DFT results

| Compound | Symmetry | System | Functional | Remark | Formation energy [eV per atom] | observed |
|---|---|---|---|---|---|---|
| orthorhombic W$_{4}$SiGe$_{5}$ | Imm2 | - | PET-OMAD-S (machine-learned potential) | - | 0.8 | - |
| hexagonal Zr$_{3}$Si$_{3}$N$_{8}$ | P$\bar{6}$ | - | DFT (LDA) | - | -1.4 | - |
| TiWTaC3 | C2/c | - | DFT (r2SCAN) | doubtful: it includes the strain energy of another functional's geometry | -0.6 | - |
| rhombohedral potassium metaniobate | - | starting from the R3c structure | SevenNet-0 (machine-learned potential) | - | -2.5 | KNbO3 (orthorhombic perovskite, Amm2): formation enthalpy -1336 kJ/mol (powder, 298 K, oxide melt solution calorimetry with thermochemical cycle) |
| tetragonal Sr$_{2}$HfCrO$_{6}$ | P4/mmm | - | DFT-PBEsol | - | -2.9 | - |
| Ga2O3 | R3m | - | DFT (LDA) | - | -2.1 | Ga2O3 (β, monoclinic, C2/m): formation enthalpy -2.2576 eV/atom |
| TiTaC2 | R-3m | - | PET-OMAD-S (machine-learned potential) | - | -0.9 | - |
| trigonal AsCuS$_{2}$ | P3m1 | - | DFT-PBE | - | -0.1 | - |
| orthorhombic Gd$_{3}$Ag$_{4}$Ge$_{4}$ | Immm | - | PBE+U | - | -0.5 | - |
| cubic mercuric arsenide (Hg$_{3}$As$_{2}$) | Pn$\bar{3}$m | - | PET-MAD-S 1.6 (machine-learned potential) | - | 0.4 | - |
| RbMg4LaAs4 | P2/m | - | DFT-PBEsol | - | -0.8 | - |
| Lu2YAlO6 | #155 | - | SevenNet-l3i5+D3(BJ) (machine-learned potential) | - | -3.3 | - |
| monoclinic Pb$_{8}$S$_{3}$Se$_{5}$ | P2/m | - | DFT (LDA) | - | -0.6 | - |
| ZrTiSe4 | P-4m2 | - | DFT-PBEsol | - | -0.9 | - |
| tetragonal lead(II) zirconate (PbZrO$_{3}$) | P4mm | - | DFT-PBE | - | -2.5 | - |
| tetragonal lead bromoiodide (PbIBr) | P4/nmm | - | PET-OMat-S (machine-learned potential) | - | -0.9 | - |
| orthorhombic PtFeNi$_{2}$ | Pmmm | - | revPBE | not the ground state; doubtful: it includes the strain energy of another functional's geometry | 0.0 | - |
| α-caesium lead bromide | - | - | DFT-PBE | - | -1.4 | - |
| Mg5S3Se2 | Cm | - | PET-OMat-S (machine-learned potential) | - | -1.3 | - |
| TaVC2 | P3m1 | - | DFT-PBE | - | 0.0 | - |
| cubic CsAlS$_{2}$ | Fd$\bar{3}$m | - | WC | - | -1.1 | - |
| tetragonal Mn$_{3}$FeNi$_{12}$ | P4/mmm | - | PET-OMat-S (machine-learned potential) | - | -0.1 | - |
| tetragonal Zr$_{3}$HfO$_{8}$ | P$\bar{4}$m2 | - | DFT-PBEsol | - | -3.6 | - |
| Ge3Si | P-4m2 | - | DFT-PBEsol | - | 0.0 | - |
| HfZrTiN3 | Imm2 | - | DFT (LDA) | doubtful: it includes the strain energy of another functional's geometry | -2.4 | - |
| tetragonal SrPbTi$_{2}$O$_{6}$ | P4/mmm | - | SCAN | - | -3.1 | - |
| hexagonal AlTaS$_{4}$ | P$\bar{6}$m2 | - | MACE-MPA-0 (machine-learned potential) | doubtful: it includes the strain energy of another functional's geometry | -0.7 | - |
| cubic PbSnS$_{2}$ | Fd$\bar{3}$m | - | r²SCAN+SOC | doubtful: it includes the strain energy of another functional's geometry | -0.5 | - |
| TaNbMo2Al12 | Pmmm | - | BLYP | doubtful: it includes the strain energy of another functional's geometry | -0.3 | - |
| rhombohedral PbSi$_{4}$C$_{5}$ | R3m | - | PET-OMat-S (machine-learned potential) | - | 0.3 | - |
| hexagonal InNi$_{2}$Sb | P$\bar{6}$m2 | - | DFT (r2SCAN) | doubtful: it includes the strain energy of another functional's geometry | -0.2 | - |
| tetragonal AuIn | P4/mmm | - | rSCAN | doubtful: it includes the strain energy of another functional's geometry | -0.1 | AuIn (phase not stated): formation enthalpy -10.8 kcal/mol (298.15 K) |